cubic TiFePtZn in F-43m; DFT-LDA; N(E) within ~0.4 eV of EF 0.406 states/eV per atom
orthorhombic In2ZnN in Cmcm; GGA-PBEsol; cell volume per atom 16.7 Å3/atom
monoclinic ordered Si0.125Ge0.875 in Cm; r²SCAN; cell volume per atom 22.4 Å3/atom
Ag7Ni3 in C2/m; r²SCAN; E_form 0.24 eV atom⁻¹
CsCl-type PdIn, (110) in-plane biaxial strain of +2.4%; DFT-LDA; calculated band gap 0.00 eV [experiment: unstrained PdIn (B2, Pm-3m): band gap = 0 eV (a metal, no gap)]
β-NaFeO2-type magnesium silicon nitride, +1.6% axial strain in the [001] direction; DD-RSH-CAM; calculated direct band gap 6.716 eV [experiment: MgSiN2 (Pna21): smallest direct gap = 6.35 eV (film, optical transmittance)]
rhombohedral ordered Ca0.5Sr0.5InCl3 in R3; r2SCAN0; calculated direct band gap 5.601 eV
orthorhombic Zr3Co3Zn2Hg in Amm2, Pm site ordering, fraction of unlike pairs = 50%; PBEsol+DMFT; max. long-lived d moment (PM state) 0.505 Bohr magnetons; largest equal-time local magnetic moment of any d shell 1.448 Bohr magnetons; ratio of the quasiparticle effective mass to the band mass 1.372
hexagonal CaPt6B2 in P6/mmm, under 1.5 GPa pressure; rMS-RPBEl; N(E) within ~0.2 eV of EF 0.296 states/eV per atom
rhombohedral Na3VTe4 in R3m; GGA-PBEsol; a-axis lattice constant 11.00 Å; lattice parameter c 6.712 Å; crystal density 4.466 g cm⁻³; mean nearest-neighbour distance 2.760 Å; minimum first-shell distance around V 2.507 Å; longest V bond length in the first coordination shell 2.510 Å
Ni2Ag2In5Bi in P3m1, -1.5% biaxial strain in the (0001) plane; GGA-PBEsol; N(E) within ~0.2 eV of EF 0.468 states/eV per atom; mean biaxial stress (tension positive) -1.749 GPa
B20 nickel monosilicide, +3% shear, axes [001] and [110]; OFR2; N(E) within ~0.2 eV of EF 0.329 states/eV per atom
tetragonal Zr4NiGe in P4/mcc, under 6 GPa pressure; GGA-PBEsol; cell volume per atom 17.9 Å3/atom
hexagonal MgZr4InC2 in P-6m2; v2-sregTM; N(E) within ~0.2 eV of EF 0.603 states/eV per atom
rhombohedral HfV2C2 in R-3m, +3% axial strain in the [11-20] direction; PET-OMAD-S (machine-learned potential); elastic strain energy 9.813 meV atom⁻¹; uniaxial stress (+ tensile, − compressive) 9.254 GPa
tetragonal KAlSe2 in I-42d, under 8 GPa pressure; evGW@r2SCAN; calculated band gap 4.83 eV
orthorhombic CaInCuS3 in Cmcm; BEEF-vdW; E_form -0.97 eV atom⁻¹
trigonal SnPt4S4Se6 in P3m1; rev-vdW-DF2; E_form -0.40 eV atom⁻¹
orthorhombic Al3In3P2As3Sb in Pmm2; DFT-LDA; calculated band gap 0.36 eV
tetragonal Ru2Co2Ni in I4mm; PET-OMat-S (machine-learned potential); Hill-averaged shear modulus GH 121.1 GPa; modulus of elasticity (Hill average) 302.5 GPa; elastic tensor component C11 374.3 GPa; elastic tensor component C12 79.61 GPa; elastic tensor component C13 153.5 GPa; elastic tensor component C33 282.8 GPa
tetragonal Cd3SeTe2 in I4/mmm; r²SCAN; crystal density 6.962 g cm⁻³; mean nearest-neighbour distance 2.892 Å; a-axis lattice constant 4.214 Å; lattice parameter c 18.04 Å; average distance from the Cd site to its 6 nearest neighbors 2.990 Å
tetragonal Ba3GeSe4 in P4/mmm, with the lattice vectors of Ba3GeS4; HSE; calculated direct band gap 1.659 eV; median photon energy of the optical transitions 4.568 eV
tetragonal CuFeBi in P4/nmm, +0.8% axial strain in the [001] direction; DFT-LDA; N(E) within ~0.2 eV of EF 0.502 states/eV per atom; spin polarisation near the Fermi level -15.85 %; largest atomic spin magnetic moment 2.324 Bohr magnetons; orbital contribution to the magnetic moment of the most magnetic element 0.120 Bohr magnetons; elastic strain energy 0.235 meV atom⁻¹; uniaxial stress (+ tensile, − compressive) 0.624 GPa
Hf3Rh2PdAl3 in P-62m, -3% biaxial strain in the (0001) plane, other dimensions held; GGA-PBEsol; calculated band gap 0.00 eV